First-principles data

KLuSe2 (R-3m) by r2SCAN meta-GGA → volume 27.9 A^3/atom
2H-AgAlO2 by HSE06 hybrid DFT → calculated Eg^dir 4.09 eV, calculated band-gap energy (incl. SOC) 2.84 eV [measured: AgAlO2 (Pna21): optical gap = 2.8 eV (give or take 0.1, at an unstated temperature, by diffuse reflectance, on a powder)]
Pr2Zr2O7 (Fd-3m) by DD-RSH-CAM (remark: 4f levels left out) → calculated Eg^dir − Eg (DD-RSH-CAM) 0.09 eV
NaCu9Ge4 (I4/mcm) by r2SCAN meta-GGA → bulk modulus B 114 GPa
(015) Gd4C2I5 surface (Immm) by r2SCAN meta-GGA → specific surface energy 0.13 J m⁻²
L12 TiAl3 (Pm-3m) by RPA on RPBE's orbitals, for r2SCAN's lowest face → surface energy in the random phase approximation 1.12 J m⁻²
OsAsSe (P21/c), neutral selenium monovacancy (V_{Se}), Se-rich by r2SCAN meta-GGA → formation energy E_f 4.17 eV
Y12Bi3VO28 (C2/m), no spin by r2SCANh → volume 13.4 A^3/atom
Ag2BeSiS4 (Pc) by r2SCAN meta-GGA → shear modulus μ 25 GPa, Young's modulus (Y) 67 GPa
Ba16CeHf7O32 (P4/mmm) by PBE0 → calculated energy band gap 5.47 eV
LiSbS (P4/nmm) by r2SCAN+rVV10 → formation enthalpy -0.82 eV/atom
BaSe3 (P-421m) by G0W0@r2SCAN → one-shot GW band gap 2.28 eV [measured: band gap = 1.6 eV (powder, optical absorption edge)]
CeNb2N4 (Pnma) by r2SCAN meta-GGA → calculated energy band gap 0.00 eV
LaAu2Ga2 (P4/nmm) by r2SCAN meta-GGA → net spin moment 0.00 Bohr magnetons per atom
(111) Fe3Ge surface (Pm-3m) by r2SCAN meta-GGA → r²SCAN adsorption energy of H -0.93 eV, r²SCAN adsorption energy of S -1.92 eV, E_ads(H) − E_ads(S) (r2SCAN) 0.99 eV
Ag2HgSiSe4 (I-4) by HSE06 hybrid DFT → calculated Eg^dir 1.38 eV
Ta4V9 (R-3m), (10-14) surface by r2SCAN meta-GGA → E_vac − EF 3.95 eV
TbSnO3Cl (C2/m) by HSE06 hybrid DFT (remark: 4f levels left out) → calculated energy band gap 4.97 eV
(100) Ba4GeP4 surface (P-43n) by r2SCAN+rVV10 (remark: may be polar) → specific surface energy 0.59 J m⁻²
(100) Ti4C2O surface (C2/m) by the study of adsorption in HSE06 (starting from r2SCAN's structures) → HSE06 adsorption energy of H -1.52 eV
(110) Sr4SnAs4 surface (P-43n) by r2SCAN+rVV10 → VBM depth below vacuum 3.23 eV
(11-21) ZrNiGa surface (P-62m) by RPBE → ΔE_H (RPBE) -0.90 eV
Sc10Ge3Te3 (P-62m) by r2SCAN+rVV10 → crystal density 5.16 g cm⁻³, formation energy ΔEcp relative to the most competing phases 49 meV atom⁻¹, cohesive energy 4.82 eV/atom, DOS at EF 0.53 per eV per atom
ordered Mg0.25Zn0.75O (Cm) by derived from a search for surface states (r2SCAN) (remark: may differ on a face or cut of like energy) → fraction of the bulk semilocal band gap retained at the surface 88 %
1T-PtS2 by r2SCAN+rVV10 → net spin moment 0.00 Bohr magnetons per atom
Sn3Ge (P-4m2) by r2SCAN meta-GGA → volume 32.0 A^3/atom
(10-2) YBi15O24 surface (Pm) by r2SCAN+rVV10 → specific surface energy 0.59 J m⁻²
(211) Ca8Ti7GeO24 surface (I4/m) by r2SCAN meta-GGA → specific surface energy 1.27 J m⁻²
LiInSnO4 (P4122) by r2SCAN+rVV10 → volume 12.1 A^3/atom
Mg2VO3 (P-3m1) by r2SCAN+U → surface V_O formation energy 5.97 eV
BiScO3 (C2/c) by r2SCAN meta-GGA → ionisation energy of a hydrogen-like donor 9.4 meV, donor Bohr radius 22.9 Å, static relative permittivity εr screening a point charge 33.9
AlSiS (R-3m) by r2SCAN+rVV10 → crystal density 2.26 g cm⁻³, formation energy ΔEcp relative to the most competing phases 24 meV atom⁻¹, cohesive energy 4.56 eV/atom